DFT results

Q: What does PET-OMat-S (machine-learned potential) give for orthorhombic Ni2CuSn (#38) (+2.25% shear deformation between [010] and [001])?
A: The strain energy is 1.002 meV per atom and the shear stress τ is 1.069 GPa.

Task: estimate the HSE06@PBE result for monoclinic Cd3ZnSe4 (#6).
Answer: computed min. direct gap 1.569 eV

Q: What does PET-OMAD-S (machine-learned potential) give for trigonal Al6P5As (#156)?
A: The bulk elastic modulus is 80 GPa.

Task: estimate the r²SCAN result for cubic Sn2TiBiO6 (#225).
Answer: computed E_gap 0.00 eV

Task: estimate the r²SCAN result for monoclinic TaSbO5 (#10).
Answer: directionally averaged hole effective mass (harmonic mean) 1.495 m0

In experiments on unstrained Li6NBr3 (Fm-3m), the volume is 17.59 Å³/atom (diffraction).
Task: estimate the CHGNet 0.3.0 (machine-learned potential) result for tetragonal Li6NBr3 (#87) (uniaxial [100] strain of -4.5%).
Answer: volume per atom 17.8 Å3/atom

Task: estimate the PBE+D3 result for hexagonal LiBaBi (#189) (uniaxial [0001] strain of -1%).
Answer: strain energy 0.491 meV per atom and applied uniaxial stress (σ > 0 for tension) -0.463 GPa

Q: What does HSE06 give for rhombohedral BaHgO2 (#166)?
A: The computed E_gap is 3.93 eV.

Task: estimate the MS2 result for orthorhombic Li2YTe2F (#65).
Answer: directionally averaged hole effective mass (harmonic mean) 0.472 m0

Task: estimate the PBE0 result for orthorhombic Ag2HfMoF12 (#65) (uniaxial strain ∥ [010]: +2%, transverse dimensions constant) (remark: doubtful: the step to a band edge, which was taken from another method's bands, may not hold here).
Answer: computed E_gap 1.52 eV

Task: estimate the GGA-PBE result for o-HfO2 (#29).
Answer: CBM effective mass 1.89 m0

Q: What does GGA-PBE give for tetragonal TiWO5 (#107) (at the lattice parameters of ZrWO5)?
A: The computed min. direct gap is 0.593 eV.